compound, symmetry, case, method, result, measured
RuNiAl3, I4mm, "neutral ruthenium on the nickel site, 25-atom host supercell, chemical potentials taken from the elemental phases", PBE, formation energy -0.24 eV, -
AlInCO, P3m1, "(11-20) surface plane, 5.2-Å-thick slab", PBEsol, mean distance to the nearest neighbour 1.927 Å; distance between the film's outermost nuclei 4.021 Å; shortest distance between two atoms 1.800 Å, -
ordered Sb2Se0.5S2.5, P1, -, r2SCAN+rVV10, computed widest gap near the Fermi level 0.284 eV; computed gap between filled and empty levels 0.284 eV, -
InAuPdSn, P3m1, -, PBEsol, lattice constant a 4.169 Å; lattice constant c 5.522 Å; density 10.73 g/cm³; mean distance to the nearest neighbour 2.735 Å; shortest distance between two atoms 2.720 Å, -
CuAuSn, I4/mmm, -, PBE, volume 18.8 Å³/atom, -
cadmium(II) oxide (CdO), Fm-3m, "(001) surface plane, 7.0-Å-thick slab", WC, computed band gap 0.00 eV, CdO (Fm-3m): optical gap = 2.3 eV (undoped)
gallium antimonide (GaSb), -, "neutral vacancy on the gallium sublattice, 32 atoms per supercell", PBE, mean outward shift of the defect site's first shell of neighbours -0.357 Å; largest shift of a host atom 0.357 Å, -
Sr2AlNbO6, P4/mmm, -, r²SCAN, lattice constant a 3.931 Å; lattice constant c 7.791 Å; density 5.395 g/cm³; mean distance to the nearest neighbour 2.083 Å; mean distance from Sr to its 12 nearest neighbours 2.779 Å, -
rock-salt InP, Fm-3m, -, MACE-MPA-0 (machine-learned potential), volume 21.1 Å³/atom, InP (F-43m): volume = 25.41 Å³/atom (diffraction)
BaAl4, I4/mmm, "(100) surface, 6.9 Å film", SevenNet-0 (machine-learned potential), surface energy 0.58 J/m2, -
ordered Cd0.6Zn0.4Se0.8Te0.2, Cm, "(010) surface plane, 4.3-Å-thick slab", PBE+D3, electron affinity 3.31 eV, -
chromium oxybromide (CrOBr), Pmmn, "nanosheet, 1-layer slab", rev-vdW-DF2, mean distance to the nearest neighbour 2.140 Å; height between the outermost atoms 5.363 Å; lattice constant a 3.282 Å; lattice constant b 3.852 Å, -